Computed values

Task: estimate the PBEsol result for ZrPdAgSn (space group F-43m) (remark: without LO-TO splitting).
Answer: highest phonon wavenumber at q = 0 (without LO–TO splitting) 154 cm^-1

Task: estimate the PET-MAD-S 1.6 (machine-learned potential) result for Zr3AgZn2 (space group P4/mmm) ((001)-plane biaxial strain: -0.8%) (remark: without LO-TO splitting).
Answer: highest phonon wavenumber at q = 0 (without LO–TO splitting) 188 cm^-1

Q: What does MACE-MPA-0 (machine-learned potential) give for Cu2Sb-type MnAlGe (space group P4/nmm) (+1% biaxial strain in the (110) plane) (remark: without LO-TO splitting)?
A: The highest phonon wavenumber at q = 0 (without LO–TO splitting) is 285 cm^-1.

Experimentally, CO2 (alpha-CO2 (cubic), Pa-3) has a highest zone-centre phonon of 2344 cm⁻¹ (film, 65 K, infrared transmission spectroscopy).
Q: What does LDA give for dry ice (CO2) (at 4 GPa) (remark: without LO-TO splitting)?
A: The highest phonon wavenumber at q = 0 (without LO–TO splitting) is 2403 cm^-1.